Computed values

## ordered In₀.₃₇₅Ga₀.₆₂₅Se₀.₆₂₅S₀.₃₇₅ in P3m1, +1.5% equibiaxial strain in (0001), other strain components zero
r2SCAN+D3(BJ) results
lowest zone-center optical phonon frequency (negative if imaginary): 12.01 cm-1

## copper(II) orthovanadate in P-1
r2SCAN meta-GGA results
mean atomic volume: 11.9 Å3/atom
experimental value: volume 11.98 Å³/atom (diffraction)